Computed values

monoclinic HfSi3C2Ge2 (Cm, no. 8) was studied in MACE-MPA-0 (machine-learned potential), where its lowest zone-center optical phonon frequency (negative if imaginary) equals 65.55 cm-1. Within HSE06, sinoite (Si2N2O) ((010)-plane biaxial strain: +1.5%) is found to have a calculated lowest direct band-gap energy E_dir of 6.169 eV. Within PBE, tetragonal PbPt2S2Te (P-4m2, no. 115) ((100)-plane biaxial strain: -0.8%) is found to have a c lattice constant of 22.80 angstrom, a volumetric mass density of 8.801 g/cc, a mean nearest-neighbor separation of 2.475 angstrom, a smallest first-neighbour distance of tellurium of 2.567 angstrom, a maximum first-shell bond length around tellurium of 2.569 angstrom and an ε_zz (z normal to the (100) plane) of 0.435 %. Within PET-OMat-S (machine-learned potential), orthorhombic MnSiO4 (Cmmm, no. 65) (remark: not the ground state) is found to have a V/N of 8.8 Å³/atom. Hf3GeO8 (Pmm2) was studied in PET-OMAD-S+D3(BJ) (machine-learned potential), where its V/N equals 10.6 Å³/atom. monoclinic PtCu3Al6 (Pm, no. 6) (+2% uniaxial deformation along [001], cell otherwise fixed) was studied in PBEsol, where its mean nearest-neighbor separation equals 2.476 angstrom, its smallest first-neighbour distance of platinum equals 2.483 angstrom and its maximum first-shell bond length around platinum equals 2.930 angstrom. ScBAl2N4 (Pm) was studied in HSE06, where its calculated lowest direct band-gap energy E_dir equals 3.950 eV. rhombohedral Ga2NP (R3m, no. 160) (uniaxially strained by -2.4% along [0001]) was studied in LDA, where its average DOS within approximately ±0.2 eV of the Fermi level equals 0.063 states/eV per atom, its total energy per atom referenced to zero strain equals 6.200 meV per atom and its uniaxial stress (tension positive) equals -5.576 GPa. Within PBE, rock-salt NbC (Fm-3m, no. 225) is found to have a V/N of 11.2 Å³/atom. Experiment gives NbC (Fm-3m) a volume of 11.16 Å³/atom (diffraction). monoclinic PdRu3SiGe3 (Pm, no. 6) was studied in SevenNet-0 (machine-learned potential), where its enthalpy of formation equals -0.41 eV per atom. Within GFN1-xTB (tight binding), W3MoS8 (P-6m2) (-0.5% uniaxial strain along [1-100]) is found to have a lowest zone-center optical phonon frequency (negative if imaginary) of 15.11 cm-1. Within PBEsol, an isolated sheet of ordered GaSe0.25S0.75 (uniaxially strained in-plane by +1.6%, normal to a shortest lattice vector) (remark: doubtful) is found to have an electron affinity (EA) of 3.91 eV.